formula & symmetry & case & method & remark & result & experimental value \\
\hline
PdRh & P4/mmm & - & r2SCAN+rVV10 & - & calculated energy gap 0.00 eV & - \\
ScAlN$_2$ & #166 & (0001)-plane biaxial strain: -1.6% & DFT-PBEsol & - & volume per atom 9.5 A^3/atom & - \\
rock-salt AgCl & Fm-3m & at 4 GPa & GFN1-xTB (tight binding) & - & effective mass of electrons 0.67 m_0 & AgCl (Fm-3m) at ambient pressure: electron mass = 0.431 m_e (polaron mass, low temperature, cyclotron resonance) \\
Tl (thallium) & #194 & - & PET-OMAD-S (machine-learned potential) & - & volume per atom 28.5 A^3/atom & volume = 28.04 Å³/atom (5 K, diffraction) \\
AlN (aluminum nitride) & - & (0001)-plane biaxial strain: +0.5% & DFT-PBEsol & - & second-order elastic constant C$_{33}$ 342.8 GPa; second-order elastic constant C$_{44}$ 112.7 GPa; strain energy per atom 0.705 meV per atom; mean in-plane stress σ$_∥$ (positive = tensile) 2.215 GPa; isotropic Poisson ratio (VRH) 0.248; longitudinal sound velocity v$_l$ (polycrystalline) 10.48 km/s & unstrained AlN (P63mc): Poisson's ratio = 0.24 (ceramic, substrate material); unstrained AlN (hexagonal, P63mc): C33 = 395 GPa (single crystal, 298 K); unstrained AlN (wurtzite, P63mc): C44 = 125 GPa (298 K), longitudinal speed of sound = 10127 m/s \\
ScInN2 & P4/mmm & +5.4% shear strain between [001] and [110] & DFT-r2SCAN & - & strain energy per atom 15.62 meV per atom; τ 7.630 GPa & - \\
B2 SiRu & - & - & DFT-r2SCAN & - & ΔE$_f$ -0.65 eV atom⁻¹ & SiRu (phase not stated): formation enthalpy = -84.5 kJ/mol (298 K) \\
MgZnSe$_2$ & #166 & (0001) biaxial strain, ε$_∥$ = +2%, ε$_⊥$ = 0 & DFT-PBEsol & - & mean nearest-neighbour distance 2.700 Å; shortest Mg–neighbor distance in the first coordination shell 2.758 Å; longest Mg bond length in the first coordination shell 2.758 Å & - \\
Ru$_2$IrNi & #187 & - & DFT-PBEsol & - & bulk elastic modulus 322 GPa & - \\
InI (indium(I) iodide) & #63 & external pressure of 2 GPa & DFT-PBEsol & - & volume per atom 32.1 A^3/atom & InI (Cmcm) at ambient pressure: volume = 37.20 Å³/atom (diffraction) \\
beta-cristobalite silica & #122 & - & GW (G0W0@PBE) & - & calculated energy gap 9.03 eV & SiO2 (α-quartz, P3121): band gap = 8.9 eV \\
NbTiN$_2$ & #160 & - & DFT-PBEsol & - & bulk elastic modulus 228 GPa & - \\
LaCo2B2 & I4/mmm & - & optB88-vdW & - & D(E) averaged from about 0.2 eV below to about 0.2 eV above E$_F$ 0.442 states/eV per atom & - \\
antiperovskite Na$_3$OCl & - & (001)-plane biaxial strain: +1.5% & rSCAN & - & calculated energy gap 2.57 eV & - \\
Zr$_2$Mo$_2$CN & #119 & cell parameters taken from Ti$_2$Mo$_2$CN & DFT-r2SCAN & - & calculated energy gap 0.00 eV & - \\
zinc-blende BeSe & F-43m & -0.75% uniaxial strain along [111] & GFN1-xTB (tight binding) & - & volume per atom 16.9 A^3/atom & - \\
In & I4/mmm & +3% uniaxial strain along [100] & AM05 & - & volume per atom 26.0 A^3/atom & unstrained In (I4/mmm): volume = 26.14 Å³/atom (diffraction) \\
AlB2-type TaB2 & P6/mmm & - & DFT-r2SCAN & - & D(E) averaged from about 0.4 eV below to about 0.4 eV above E$_F$ 0.313 states/eV per atom & - \\
MgAlSi & #129 & - & PET-OMAD-S (machine-learned potential) & without LO-TO splitting & highest-frequency Γ mode without LO–TO splitting 344 cm^-1 & - \\
beta-LiAg & #221 & (110)-plane biaxial strain: +1% & DFT (LDA) & - & volume per atom 14.3 A^3/atom & unstrained LiAg (Pm-3m): volume = 15.90 Å³/atom (diffraction) \\
Li$_3$Al$_2$ & #166 & - & DFT-PBEsol & - & bulk elastic modulus 40 GPa & - \\
Ag$_3$Rh & #187 & - & DFT-r2SCAN & - & volume per atom 16.3 A^3/atom & - \\
Zn2SeTe & P-4m2 & - & DFT-PBEsol & - & calculated smallest direct gap 0.911 eV & ZnSe0.5Te0.5 (alloy, F-43m): band gap = 2.3 eV \\
CaZn$_2$P$_2$ & #164 & - & PET-MAD-S 1.6 (machine-learned potential) & - & volume per atom 19.0 A^3/atom & volume = 19.31 Å³/atom (diffraction) \\
antiperovskite CdCNi$_3$ & - & - & DFT-PBEsol & - & mass density 9.014 g/cm^3; mean nearest-neighbour distance 2.063 Å; unit cell dimension a 3.811 Å; mean distance between the cadmium site and the 12 closest atoms 2.695 Å & a = 3.844 Å (cubic anti-perovskite) \\
D022 tantalum trialuminide & - & (110)-plane biaxial strain: -3.6% & DFT-r2SCAN & doubtful & intrinsic resistivity at 300 K 21.0 μΩ-cm & unstrained TaAl3 (I4/mmm): resistivity = 141.9 μΩ cm \\
orthorhombic SiS2 & Ibam & - & r2SCAN+rVV10 & - & calculated smallest direct gap 3.355 eV & - \\
AlB$_2$N$_3$ & #119 & - & DFT (LDA) & - & volume per atom 7.1 A^3/atom & - \\
WMoCV & #156 & - & DFT-PBEsol & - & basal-plane ρλ 5.999 10⁻¹⁶ Ω m²; ρ × λ parallel to the c axis 49.79 10⁻¹⁶ Ω m² & - \\
Ti$_2$CuGa & #139 & - & DFT-PBEsol & - & Debye temperature from elastic constants 349.6 K & - \\
3C-germanium carbide & - & - & DFT-PBEsol & - & mass density 5.915 g/cm^3; mean nearest-neighbour distance 1.976 Å; mean bond length at the Ge site for 4-fold coordination 1.976 Å; mean bond length at the C site for 4-fold coordination 1.976 Å & - \\
AuAgIn & #216 & - & DFT-PBEsol & - & D(E) averaged from about 0.2 eV below to about 0.2 eV above E$_F$ 0.389 states/eV per atom; Fermi-surface average of v$_F$ 11.27 10⁵ m/s; Hill-averaged shear modulus G$_H$ 1.80 GPa; VRH Young's modulus 5.36 GPa; second-order elastic constant C$_{11}$ 90.78 GPa; second-order elastic constant C$_{12}$ 87.78 GPa & - \\